DFT results

C5NNb6 [No. 12]
functional: LDA
volume: 11 Å³/atom

CuAu-I AlAs2Ga, +2% [001] uniaxial strain
functional: PET-OMat-S (machine-learned potential)
lowest optical phonon at the zone centre (negative if imaginary): 87.29 cm⁻¹

W3TeO12 [Amm2]
functional: PBE
volume: 14 Å³/atom

Ag2Na2SeTe [No. 99]
functional: r2SCAN+D3(BJ)
bulk modulus: 40 GPa

yttrium(II) oxide [No. 216]
functional: PBEsol
density of states within about 0.2 eV of the Fermi level: 0.757 states/eV per atom
mean Fermi velocity: 3.960 10⁵ m/s

SSeSn2, isolated sheet, +1.2% uniaxial strain along the shortest lattice vector
functional: PET-OMAD-S (machine-learned potential)
lowest optical phonon at the zone centre (negative if imaginary): -65.83 cm⁻¹

W2MoO9 [P-3m1]
functional: HSE06@PBE
theoretical band gap: 1.9 eV

CoHfNiSi2 [No. 119], -1% [110] uniaxial strain
functional: PBEsol
lattice constant a: 3.668 Å
lattice constant c: 9.685 Å
density: 8.978 g/cm³
mean distance to the nearest neighbour: 2.352 Å
shortest distance from Hf to its first shell of neighbours: 2.825 Å
longest distance from Hf to its first shell of neighbours: 3.038 Å

GeSi15 [No. 38]
functional: Tersoff (force field)
volume: 20 Å³/atom

ThAl [Cmcm]
functional: r2SCAN+rVV10
formation energy: -0.4 eV/atom

molybdenum(IV) selenide, isolated sheet
functional: PBE
electron affinity: 3.9 eV

MoO6W, isolated sheet, in-plane εxx = εyy = +3%
functional: HSE06
remark: doubtful
ionization potential: 8.9 eV

copper scandium oxide [No. 123]
functional: LDA
volume: 10 Å³/atom
experimental value: CuScO2 (P63/mmc): volume 12.77 Å³/atom (100 K, diffraction)

GeMgO6Sc2 [No. 123]
functional: B3LYP
theoretical band gap: 2.7 eV

Mg2Mn2SeTe3 [No. 156]
functional: SevenNet-l3i5 (machine-learned potential)
remark: not the ground state
elastic constant C11: 42.46 GPa
elastic constant C12: 62.57 GPa
elastic constant C13: 29.65 GPa
elastic constant C33: 73.31 GPa
elastic constant C44: -2.41 GPa

Ga2In3N6Sc [No. 12], +3% [001] uniaxial strain
functional: mBJ
hole mass (harmonic mean over directions): 0.724 m_e